Computed values

Compound, Symmetry, System, experiment, Method, Remark, Result
O6Ra2SrW, C2/m, -, -, PBEsol, without LO-TO splitting, ω_max(Γ) 798 cm-1
LaRu, Pm-3m, -, -, HSEsol+SOC, -, DOS within ~0.2 eV of E_F 0.532 states/eV per atom; arithmetic mean of the Voigt and Reuss shear moduli 33.25 GPa; isotropic Young's modulus in the Voigt–Reuss–Hill (VRH) scheme 90.35 GPa; single-crystal elastic constant C11 172.7 GPa; single-crystal elastic constant C12 73.56 GPa; single-crystal elastic constant C44 25.33 GPa
Ge3Si6Sn, I-4m2, -2% uniaxial strain along [110], -, LDA, doubtful: the gap is so narrow that the bands may be crossed or inverted, computed E_gap 0.1 eV
Ag2Ca3Zn, P2/m, -, -, HSE06, -, atomic volume 26 A^3/atom
Pd6SbY, P4/mmm, -, -, r2SCAN+SOC, -, formation energy -0.6 eV/atom
InTaV, Imma, -, -, MACE-MPA-0 (machine-learned potential), without LO-TO splitting, ω_max(Γ) 322 cm-1
Cd2MgS6Zn3, Pmm2, -, -, HSE06, -, computed E_gap 2.9 eV
CrB-type niobium monoboride, -, +3% biaxial strain in the (010) plane, unstrained NbB (Cmcm): volume 11.39 Å³/atom (diffraction), r2SCAN+SOC, -, atomic volume 12 A^3/atom
F3O4PPb3, P1, -, -, LDA, doubtful: it includes the strain energy of another functional's geometry, formation energy -2.2 eV/atom
TiNiSb, P63mc, -, TiNiSb (F-43m): volume 16.87 Å³/atom (diffraction), PET-OMat-S (machine-learned potential), -, atomic volume 17 A^3/atom
TiGaB, P-6m2, +0.5% biaxial strain in the (0001) plane, -, HSE06, -, computed E_gap 0.0 eV
STe7W4, P3m1, -, -, rVV10, -, atomic volume 25 A^3/atom
BaS4W, I41/amd, -, -, HSE06, -, computed E_gap 2.4 eV
Al2AsBi3GaIn, Pm, at 1 GPa, -, PET-MAD-S 1.6 (machine-learned potential), -, atomic volume 30 A^3/atom
GeP6Si2Zn3, C2, -, -, LDA, -, atomic volume 19 A^3/atom
CuGa2Ru, P4/mmm, -, -, PET-OMAD-S (machine-learned potential), -, frequency of the lowest Γ-point optical mode (negative values denote imaginary frequencies) 52.66 cm-1
Lu2Mg, P63/mmc, -, -, HSE06, without LO-TO splitting, ω_max(Γ) 234 cm-1
LiInSSe, I212121, -1.5% uniaxial strain along [100], -, optB86b-vdW, -, computed smallest valence-to-conduction band gap at the same k-point 1.872 eV
Ca2MgPd2, Immm, -, -, PBEsol, -, DOS within ~0.2 eV of E_F 0.417 states/eV per atom; directionally averaged bare plasma frequency 4.966 eV; mean ρ_0 × λ over crystal directions 14.43 10⁻¹⁶ Ω m²
Ag2CdSe3SiTe, Cm, -, -, PBEsol, -, atomic volume 26 A^3/atom
Ni4Sb4Ti2Zr, I-42m, -, -, PET-OMat-S (machine-learned potential), -, "single-crystal elastic constant C44 51.11 GPa; highest zone-center phonon frequency of the computed cell 262.0 cm-1; ν_VRH 0.285; longitudinal sound velocity v_l (polycrystalline) 4.974 km/s; speed of sound (shear waves, polycrystal) 2.726 km/s; Debye temperature from elastic constants 337.7 K"
InLaScSn, F-43m, -, -, BEEF-vdW, without LO-TO splitting, ω_max(Γ) 129 cm-1
NaTlS, P3m1, -, -, PBEsol, -, Debye temperature from elastic constants 135.2 K
EuSiZn, P63/mmc, -, -, r²SCAN, -, frequency of the lowest Γ-point optical mode (negative values denote imaginary frequencies) 82.04 cm-1